Computed values

When a thin film exposing the (010) face of lanthanum nickel carbide (LaNiC₂) (about 9 Å thick, orientation given in the ordered crystal's axes, with silicon in place of the outermost carbon) is calculated with DFT (PBE), the work function is 4.17 eV.

When the (1 1 0) surface plane of stishovite (silica) (11.9 Å thin film) is calculated with HSE06@PBE, the calculated band gap is 6.07 eV. In experiments on bulk SiO2 (P42/mnm), the optical gap is 8.75 eV (single crystal, 290 K, optical absorption threshold).

We ran HSE06 hybrid DFT on Mg1 N2 Zr1(112̄0) [R3̄m] (6.4 Å thin film) and found that its electron affinity is 1.97 eV.

We ran SevenNet-l3i5 (machine-learned potential) on CsGaS₂-mC16 and found that its volume is 33.1 Å³/atom. Experiment gives it a volume of 30.83 Å³/atom (diffraction).